First-principles data

At the BEEF-vdW level, Pb<sub>4</sub>S<sub>3</sub>SeTe<sub>4</sub> (P3m1) (remark: doubtful: it relaxed to a cell whose proportions differ from the given one's by over 8%) shows an energy of formation of -0.04 eV per atom. At the DFT-LDA level, Y4AgIn (P4/mmm) shows a volume of 25.8 Å³ per atom. According to r2SCAN+rVV10, CaZnGa2 (Cmcm) has a volume of 19.0 Å³ per atom. At the r2SCAN meta-GGA level, Al<sub>3</sub>AsP<sub>2</sub> (Pmn2<sub>1</sub>) shows an energy of formation of -0.70 eV per atom. According to DFT (PBEsol), TaVMoP3 (Cm) has an energy of formation of -0.88 eV per atom. According to r2SCAN+D3(BJ), PSi (R3m) (uniaxially strained by +1% along [1-100]) has a volume of 20.4 Å³ per atom. Experimentally, unstrained PSi (Cmc21) has a volume of 20.64 Å³/atom (293 K, diffraction). According to DFT (PBEsol), Al<sub>2</sub>Ga<sub>5</sub>P<sub>3</sub>Sb<sub>4</sub> (R3m) has a lowest optical phonon at the zone centre (negative if imaginary) of 29.05 cm⁻¹. According to PBEsol+DMFT, MgNb<sub>2</sub>Ru<sub>3</sub> (P4/mmm) has a largest lasting moment of a d shell in the paramagnet of 0.094 μB, a largest instantaneous moment of a d shell of 1.700 μB and a mass enhancement of the quasiparticles of 1.146. According to WC, Y2MoO2 (I4/mmm) (remark: not the ground state) has a density of states within about 0.2 eV of the Fermi level of 0.386 states/eV per atom and a largest spin moment on one atom of 2.842 μB. According to DFT (PBEsol), BiBr<sub>5</sub>ClLi<sub>2</sub>Rb (P1) has a volume of 33.2 Å³ per atom. According to G0W0+BSE, hexagonal GeO<sub>2</sub> has a binding energy of the lowest direct exciton of 0.751 eV, an energy of the lowest bright exciton of 5.818 eV and a refractive index at 589 nm with excitons of 1.754. In experiments on it, the refractive index is 1.735 (quartz). According to QSGW, Ge<sub>2</sub>HgO<sub>6</sub>Zn (R3) has a theoretical band gap of 3.41 eV. At the MACE-MPA-0+D3(BJ) (machine-learned potential) level, AsIS (C2/m) (remark: without LO-TO splitting) shows a top optical phonon of 350 cm⁻¹. At the EAM (force field) level, AlPdAu6 (I4/mmm) shows a volume of 16.7 Å³ per atom. According to PET-OMAD-S (machine-learned potential), Al<sub>7</sub>Ru (P4/mmm) has a bulk modulus of 103 GPa. According to TASK, HfO<sub>6</sub>SbSc (P312) has a theoretical band gap of 4.39 eV. At the PET-OMat-S (machine-learned potential) level, Ag<sub>3</sub>Cu (P-6m2) shows a shear modulus (Hill average) of 25.49 GPa, a Young's modulus (Hill average) of 70.24 GPa, an elastic constant C11 of 128.9 GPa, an elastic constant C12 of 89.07 GPa, an elastic constant C13 of 67.98 GPa and an elastic constant C33 of 152.1 GPa. At the r2SCAN+D4 level, CuMg<sub>3</sub>Zn<sub>2</sub> (Amm2) (remark: doubtful: it includes the strain energy of another functional's geometry) shows an energy of formation of -0.05 eV per atom. At the PET-OMat-S+D3(BJ) (machine-learned potential) level, Bi<sub>2</sub>S<sub>2</sub>Se (R-3m) (+1.6% [1-100] uniaxial strain, lateral dimensions fixed) shows a lowest optical phonon at the zone centre (negative if imaginary) of 40.37 cm⁻¹. At the r2SCAN meta-GGA level, CdMgSSe<sub>2</sub>Zn (Cc) (uniaxially strained by +0.75% along [010]) shows a lowest optical phonon at the zone centre (negative if imaginary) of 48.40 cm⁻¹, a mean electronic relative permittivity of 5.302 and a long-wavelength refractive index (mean over directions) of 2.303. According to CHGNet 0.3.0 (machine-learned potential), BaNi<sub>2</sub>P<sub>2</sub> (I4/mmm) (at p = 1.5 GPa) has a volume of 18.1 Å³ per atom. According to DFT (PBEsol), LuRhF6 (R-3) has a theoretical smallest direct gap of 1.924 eV. At the r2SCAN meta-GGA level, Pb<sub>8</sub>SSe<sub>3</sub>Te<sub>4</sub> (R-3m) shows a lowest optical phonon at the zone centre (negative if imaginary) of -28.20 cm⁻¹. According to MS1, Al<sub>2</sub>As<sub>2</sub>In<sub>2</sub>PSb (Pm) has a mean electron mass of 0.10 electron masses. According to WC, BaLi<sub>2</sub>Na<sub>2</sub>P<sub>2</sub> (R-3m) has an energy of formation of -0.73 eV per atom. According to r2SCAN+D3(BJ)-ATM, Ba<sub>3</sub>O<sub>8</sub>Ta<sub>2</sub> (R-3m) has a mean electronic relative permittivity of 3.479, a long-wavelength refractive index (mean over directions) of 1.865 and a birefringence (extraordinary less ordinary index) of 0.031. At the DFT (PBEsol) level, AsGaInSb (P3m1) (biaxial ε<sub>∥</sub> = +0.75%, (11-20) plane) shows an energy relative to the unstrained cell of 1.067 meV/atom and a mean in-plane stress, positive in tension of 0.796 GPa. At the optPBE-vdW level, GeSiSn<sub>3</sub> (R3m) shows an energy of mixing from Sn3Ge2 and Sn3Si2 in the R3m structure of 4.045 meV/atom. At the DD-r2SCANH level, CdO<sub>2</sub>Pb (Pnma) (at p = 8 GPa) shows a theoretical band gap of 2.46 eV. At the DFT (PBEsol) level, AgIrMo5Ti (Pmm2, orthorhombic) (remark: without LO-TO splitting) shows a top optical phonon of 322 cm⁻¹. At the DFT (PBEsol) level, La<sub>2</sub>O (P4/mmm) shows a density of states within about 0.2 eV of the Fermi level of 0.945 states/eV per atom, a mean Fermi velocity of 4.248 10⁵ m/s, a Drude plasma energy (mean over directions) of 5.676 eV, a Drude plasma energy (in the basal plane) of 5.620 eV, a Drude plasma energy (along c) of 5.786 eV and a resistivity times mean free path, ρλ (mean over directions) of 8.577 10⁻¹⁶ Ω m². According to r2SCAN meta-GGA, GaGeO<sub>3</sub> (P-31m) has a lowest optical phonon at the zone centre (negative if imaginary) of 144.1 cm⁻¹, a mean electronic relative permittivity of 3.708, a long-wavelength refractive index (mean over directions) of 1.926 and a birefringence (extraordinary less ordinary index) of 0.077.